Calculated properties

According to PBE0@PBE, monoclinic AsBi2O8P in C2 has a calculated energy band gap of 5.47 eV.

At the mBJ level, monoclinic HfO6Pb2Ti in P21/c shows a calculated energy band gap of 2.02 eV.

At the r²SCAN level, trigonal Ge4LiNaO6 in P-3m1 shows a calculated energy band gap of 0.00 eV.

According to HSE06@PBE, columbite-type O2Sn (+1% (010) biaxial strain) has a calculated energy band gap of 2.84 eV. When O2Sn (Pbcn) is measured, the band gap is 3.74 eV (film, optical transmission).